[PET-OMat-S (machine-learned potential)] Y3Sc2GaN6 [No. 156]: cell volume per atom = 12.8 Å³ per atom
[PBEsol] Pd3Ga [No. 221]: cell volume per atom = 14.4 Å³ per atom
[Stillinger-Weber (force field)] ordered Cd0.8Hg0.2Se [No. 8]: cell volume per atom = 27.8 Å³ per atom
[PBEsol] CO2 [No. 136], under 4 GPa pressure: cell volume per atom = 8.1 Å³ per atom [experiment: CO2 (Pa-3) at ambient pressure: volume = 14.82 Å³/atom (150 K, diffraction)]
[PBEsol] V3B4 [Immm], -2% biaxial strain in the (010) plane: cell volume per atom = 8.1 Å³ per atom [experiment: unstrained V3B4 (Immm): volume = 8.52 Å³/atom (diffraction)]
[EAM (force field)] Fe2PtNi [No. 47], biaxially strained by +1% in the (001) plane: cell volume per atom = 11.9 Å³ per atom
[rev-vdW-DF2] NbW2Mo3S6Se6 [P-62m]: cell volume per atom = 19.3 Å³ per atom
[PBEsol] ordered Sn0.75Si0.25O2 [No. 10]: cell volume per atom = 11.1 Å³ per atom